{"compound": "VFeB2", "space_group": "Amm2, #38", "system": "at 10 GPa", "method": "r²SCAN", "remark": "without LO-TO splitting", "maximum zone-center phonon frequency (no LO-TO splitting) [cm-1]": 839}
{"compound": "Mg2ZnO3", "space_group": "I4/mmm", "system": "at 4 GPa", "method": "GGA-PBEsol", "lowest Γ-point phonon frequency excluding acoustic modes (imaginary reported as negative) [cm-1]": 163.7, "isotropic average of the lattice thermal conductivity tensor at 300 K [W m-1 K-1]": 22.86, "300 K lattice thermal conductivity (LTC) transverse to the c axis [W m-1 K-1]": 26.03, "orientation-averaged phonon thermal conductivity at 300 K for isotopically pure material [W m-1 K-1]": 23.74}
{"compound": "Al5AsSb4", "space_group": "R3m, #160", "system": "-2.4% biaxial strain in the (0001) plane", "method": "PET-MAD-S 1.6 (machine-learned potential)", "ΔE vs. the undeformed cell [meV atom⁻¹]": 12.45, "direction-averaged in-plane stress σ_ip (positive for tension) [GPa]": -3.020}
{"compound": "SrCa2Se3", "space_group": "P-3m1, #164", "system": "on the lattice of SrCa2S3", "method": "mBJ", "theoretical direct band gap [eV]": 3.443}
{"compound": "Ti3Ni2Au3", "space_group": "P-62m, #189", "method": "EAM (force field)", "remark": "doubtful: it relaxed to a cell whose proportions differ from the given one's by over 8%", "bulk modulus B [GPa]": 124}
{"compound": "CBrN", "space_group": "Pmmn, #59", "system": "at 4 GPa", "expt.": "CBrN (Pmmn) at ambient pressure: highest zone-centre phonon 2190 cm⁻¹ (polycrystal, 78 K, Raman)", "method": "DFT-LDA", "remark": "without LO-TO splitting", "maximum zone-center phonon frequency (no LO-TO splitting) [cm-1]": 2204}
{"compound": "Ca2La4Pd5Pt", "space_group": "I4/mmm, #139", "method": "GGA-PBEsol", "bulk modulus B [GPa]": 68}
{"compound": "CdCuSi", "space_group": "F-43m, #216", "method": "r²SCAN", "theoretical E_g [eV]": 0.00}
{"compound": "Ga2Al2N3P", "space_group": "P3m1, #156", "system": "+0.8% biaxial strain in the (0001) plane", "method": "DFT-LDA", "volume per atom [Å3/atom]": 12.6}
{"compound": "half-Heusler MgPtSn", "method": "MS1", "E_f [eV per atom]": -0.76}
{"compound": "RbNa2H3", "space_group": "Immm, #71", "method": "DFT-LDA", "bulk modulus B [GPa]": 21}
{"compound": "antifluorite dilithium oxide", "system": "+4.5% uniaxial strain along [111]", "method": "r²SCAN", "hole eff. mass (directional harmonic avg.) [m0]": 1.441}
{"compound": "Mg2Zn3CdSe6", "space_group": "P1, #1", "method": "HSE", "remark": "doubtful: it includes the strain energy of another functional's geometry", "mixing enthalpy with respect to Cmc21 MgZn2Se3 and Cmc21 MgCd2Se3 [meV atom⁻¹]": 3.886}
{"compound": "ZrNiCuAl", "space_group": "P-3m1, #164", "method": "PET-OMat-S (machine-learned potential)", "lowest Γ-point phonon frequency excluding acoustic modes (imaginary reported as negative) [cm-1]": 118.4}
{"compound": "BiSb3S4F4", "space_group": "Pm, #6", "method": "PBEsol+D3(BJ)", "remark": "doubtful: it includes the strain energy of another functional's geometry", "mixing enthalpy with respect to Pnma BiSF and Pnma SbSF [meV atom⁻¹]": 2.448}
{"compound": "Ba2In", "space_group": "I4/mcm, #140", "method": "r²SCAN", "E_f [eV per atom]": -0.37}
{"compound": "Cs4Au2PBi", "space_group": "Amm2, #38", "method": "PET-MAD-S 1.6 (machine-learned potential)", "bulk modulus B [GPa]": 16}
{"compound": "barium metaniobate (BaNb2O6)", "space_group": "C2/m, #12", "system": "-2.4% uniaxial strain along [001]", "method": "r²SCAN", "remark": "without LO-TO splitting", "maximum zone-center phonon frequency (no LO-TO splitting) [cm-1]": 856}
{"compound": "La2CrMoO8", "space_group": "C2, #5", "system": "+1% uniaxial strain along [001]", "method": "GGA-PBEsol", "distance from Mo to its farthest first-shell neighbor [Å]": 1.805, "mean transverse normal strain [%]": -0.289}
{"compound": "Lu2In", "space_group": "P63/mmc, #194", "method": "SevenNet-l3i5 (machine-learned potential)", "volume per atom [Å3/atom]": 26.6}
{"compound": "zinc blende cadmium(II) telluride", "space_group": "F-43m, #216", "expt.": "band gap 1.5 eV (bulk)", "method": "HSE", "theoretical E_g [eV]": 1.52}
{"compound": "Cd2Zn4S3Se3", "space_group": "P3m1, #156", "method": "DD-PBE0", "theoretical E_g [eV]": 1.80}
{"compound": "VPd3", "space_group": "Pm-3m", "system": "+1.6% biaxial strain in the (111) plane", "method": "PBEsol+DMFT", "remark": "not the ground state", "long-time d-shell moment in the paramagnet (maximum over sites) [μ_B]": 1.808, "max. instantaneous d moment [μ_B]": 2.486, "effective mass enhancement": 2.680}
{"compound": "TiSi3C4", "space_group": "Pmm2, #25", "method": "DFT-LDA", "remark": "doubtful: it includes the strain energy of another functional's geometry", "E_f [eV per atom]": -0.13}
{"compound": "hexagonal lanthanum sesquioxide", "space_group": "P-3m1, #164", "system": "-1.5% uniaxial strain along [1-100]", "expt.": "unstrained La2O3 (D5_2 type, P-3m1): a = 3.94, c = 6.14 Å; unstrained La2O3 (P-3m1): density 6.51 g/cm³ (theoretical full density)", "method": "r²SCAN", "a [Å]": 3.901, "c-axis lattice parameter [Å]": 6.152, "ρ [g/cm3]": 6.596, "average distance from each atom to its closest neighbor [Å]": 2.422, "smallest first-neighbour distance of oxygen [Å]": 2.361, "distance from O to its farthest first-shell neighbor [Å]": 2.756}
{"compound": "AlRuAs", "space_group": "P4/nmm, #129", "method": "MACE-MPA-0 (machine-learned potential)", "bulk modulus B [GPa]": 112}
{"compound": "LaNiAl2", "space_group": "Cmcm, #63", "method": "r²SCAN", "ρ [g/cm3]": 5.263, "average distance from each atom to its closest neighbor [Å]": 2.586, "a [Å]": 4.079, "unit-cell parameter b [Å]": 11.23, "c-axis lattice parameter [Å]": 6.930, "average of the 13 shortest interatomic distances from the La site [Å]": 3.347}
{"compound": "PdAg3", "space_group": "I4/mmm, #139", "method": "r2SCAN+SOC", "E_f [eV per atom]": -0.07}
{"compound": "Cd3Nb2O8", "space_group": "C2/m", "method": "r2SCAN+D3(BJ)-ATM", "hole eff. mass (directional harmonic avg.) [m0]": 2.034}
{"compound": "Ta2WMo", "space_group": "P4mm, #99", "method": "DFT-LDA", "volume per atom [Å3/atom]": 16.1}
{"compound": "beta-trimagnesium diarsenide", "space_group": "P-3m1, #164", "expt.": "Mg3As2 (cubic, Ia-3): formation enthalpy -421 kJ/mol, or -0.873 eV/atom", "method": "DFT-LDA", "E_f [eV per atom]": -0.64}
{"compound": "Cs2K2OAt2", "space_group": "I4/mmm, #139", "method": "r²SCAN", "E_f [eV per atom]": -1.56}